DFT results

MoFePt$_{2}$ (P4/mmm, no. 123)
functional: mBEEF
net magnetization: 0.87 μ_B/atom

NaTbSe$_{2}$ (R-3m, no. 166)
functional: PBE0
net magnetization: 1.50 μ_B/atom

MoIrCo2 (Ama2)
functional: MS2
net magnetization: 0.50 μ_B/atom

GdRh3C (Pm-3m)
functional: PBEsol+U+SOC
net magnetization: 1.39 μ_B/atom
expt.: saturation moment per atom 1.402 μB (cubic perovskite, powder, in a saturating field, SQUID magnetometry)

Gd$_{2}$Ni$_{2}$SnGe (P-6m2, no. 187), (1+1) SL
functional: PBEsol
net magnetization: 2.35 μ_B/atom

Ba$_{2}$RuNbO$_{6}$ (Fm-3m, no. 225)
functional: OFR2
net magnetization: 0.10 μ_B/atom

Li2TiCrSe4 (P2/m)
functional: LDA
net magnetization: 0.46 μ_B/atom

WFeCo$_{4}$ (F-43m, no. 216)
functional: LDA (VWN)
net magnetization: 0.79 μ_B/atom

UOTe (P4/nmm, no. 129)
functional: LDA
net magnetization: 0.66 μ_B/atom

Ni$_{6}$CuAu (P2/m, no. 10), (1+1) SL
functional: LDA
net magnetization: 0.38 μ_B/atom

RuCoCuAl (P4mm, no. 99)
functional: HSE06
net magnetization: 0.57 μ_B/atom

BaCrNiAs$_{2}$ (I-4m2, no. 119)
functional: TM
net magnetization: 0.40 μ_B/atom

NbRuCoAl (F-43m, no. 216)
functional: LDA+SOC
net magnetization: 0.19 μ_B/atom

Hf8VMo (P21/m), 2 + 2 superlattice
functional: r²SCAN
net magnetization: 0.21 μ_B/atom

Mg$_{2}$CoCd$_{3}$ (R-3m, no. 166)
functional: optPBE-vdW
net magnetization: 0.12 μ_B/atom

inverse Heusler Fe$_{2}$CoGe
functional: LAK
net magnetization: 1.60 μ_B/atom
expt.: saturation moment per atom 1.35 μB (polycrystal, 5 K, SQUID magnetometry at 5 T)